Calculated properties

Calculations on orthorhombic Na2CrO4 with DFT-r2SCAN (remark: doubtful) yield a directional harmonic mean hole mass ⟨1/m_h*⟩⁻¹ of 3.305 mₑ.
Calculations on AgIn (P4/mmm) (biaxially strained by -1% in the (100) plane) with DFT-PBEsol yield a lowest q = 0 optical phonon frequency ν_opt (minus sign if imaginary) of 78.58 cm-1.
With DFT-PBE, we obtain for BaLaGaO4 (I4mm) (under uniaxial strain of +3% in the [001] direction, other dimensions fixed) an E_strain of 0.484 meV per atom.
With DFT-PBEsol, we obtain for NbW2CN2 (P3m1) a density of states N(E) averaged over approximately E_F ± 0.2 eV of 0.321 states/eV per atom.
With MACE-MPA-0 (machine-learned potential), we obtain for Li2TiWO6 (R3) (-1.2% uniaxial strain along [0001]) an E_strain of 0.814 meV per atom and a tension-positive uniaxial stress of -2.057 GPa.
Calculations on PbGeC2 (P-4m2) (on the lattice of PbSiC2) with DFT-PBEsol (remark: without LO-TO splitting) yield a highest phonon wavenumber at q = 0 (without LO–TO splitting) of 708 cm-1.
Calculations on PtCoGeSi (Pm) with PET-OMAD-S (machine-learned potential) yield a V/N of 13.7 Å^3/atom.
With PET-OMAD-S (machine-learned potential), we obtain for NaLiSn4As4 (P2/m) (+0.8% biaxial strain in the (001) plane) an E_strain of 0.927 meV per atom and a mean biaxial stress (tension positive) of 0.740 GPa.
Calculations on NaFe2F6 (P4_2/mnm) with PBE+U yield a V/N of 12.9 Å^3/atom.
Calculations on WN (P6_3/mmc) with DFT-r2SCAN yield a V/N of 10.1 Å^3/atom. When WN (P-6m2) is measured, the volume is 10.23 Å³/atom (diffraction).
Calculations on Cu2SnS3 (Cc) (-2.4% uniaxial strain along [010]) with PET-MAD-S 1.6 (machine-learned potential) yield a V/N of 19.8 Å^3/atom. When unstrained Cu2SnS3 (Cc) is measured, the volume is 20.11 Å³/atom (diffraction).
With DFT-PBE, we obtain for Hf2TiCrN4 (P2/m) a shortest Hf nearest-neighbour distance of 2.204 Å and a longest Hf–neighbour distance in the first coordination sphere of 2.222 Å.
Calculations on Ta2VOs (Fm-3m) with DFT-PBE yield an elastic stiffness coefficient c44 of 86.43 GPa, a Poisson's ratio (Voigt–Reuss–Hill average) of 0.325, a polycrystalline longitudinal elastic wave velocity v_l of 4.899 km/s, a polycrystalline transverse sound velocity of 2.493 km/s and a Debye temperature derived from elastic moduli of 331.0 K.
Calculations on La2FeAlO6 (Fm-3m) with DFT (LDA) (remark: doubtful) yield a V/N of 10.5 Å^3/atom.
Calculations on corundum-type In2O3 (R-3c) (+1.2% biaxial strain in the (0001) plane) with LAK yield a calculated bandgap of 1.74 eV. As measured, unstrained In2O3 (corundum (α), R-3c) has an optical gap of 3.7 eV.
Calculations on a sheet of BaGeO2 with DFT-r2SCAN yield an electron affinity χ of 0.58 eV.
With DFT-PBE, we obtain for Sm3Co2B6 (P63/m) a V/N of 14.5 Å^3/atom.
With DFT-PBEsol, we obtain for HfTiZr2O8 (I-42m) (biaxially strained by +0.75% in the (001) plane) (remark: without LO-TO splitting) a highest phonon wavenumber at q = 0 (without LO–TO splitting) of 723 cm-1.
Calculations on La2GeSiO7 (Cm) with DFT-PBE yield a V/N of 15.6 Å^3/atom.
With DFT-PBEsol, we obtain for HfSnO4 (P2_1/m) a conduction-band effective mass of 0.40 mₑ.
Calculations on HfZrTi2O8 (C2/m) with r2SCAN+D3(BJ) (remark: doubtful: it includes the strain energy of another functional's geometry) yield a ΔE_f of -3.41 eV per atom.
Calculations on CrTe2 (Pa-3) with rev-vdW-DF2 yield a density of states N(E) averaged over approximately E_F ± 0.4 eV of 0.595 states/eV per atom, an electron spin polarization in an energy window around E_F of -3.22 %, a maximum spin magnetic moment on a single atom of 2.659 μ_B and an energy difference ΔE with respect to the octahedral 1T phase of 52.05 meV per atom.
Calculations on ZnTlGaO4 (R3m) with WC yield a V/N of 12.4 Å^3/atom.
With DFT-PBEsol, we obtain for CdMnGeO4 (Imma) (biaxially strained by -1.2% in the (001) plane) a maximum spin magnetic moment on a single atom of 3.845 μ_B, an E_strain of 1.987 meV per atom and a mean biaxial stress (tension positive) of -2.025 GPa.